Calculated properties

Q: What does PBE0@PBE give for a (11-20)-oriented ordered Cd0.5Zn0.5S0.5Se0.5 surface in No. 156 (film 6.2 angstroms in thickness)?
A: The theoretical energy gap is 3.68 eV.
As measured, Cd0.5Zn0.5S0.5Se0.5 (wurtzite, P63mc) has a band gap of 2.45 eV (film, 300 K, optical transmission).

Q: What does PBE give for BiSi2NbO8 in No. 119 (remark: doubtful)?
A: The theoretical energy gap is 1.04 eV.

Task: estimate the HSE06 result for pyrochlore lanthanum zirconate.
Answer: theoretical energy gap 5.55 eV

Q: What does r2SCAN give for a (100)-oriented MoTiC surface in No. 119 (film 8.5 angstroms in thickness)?
A: The theoretical energy gap is 0.00 eV.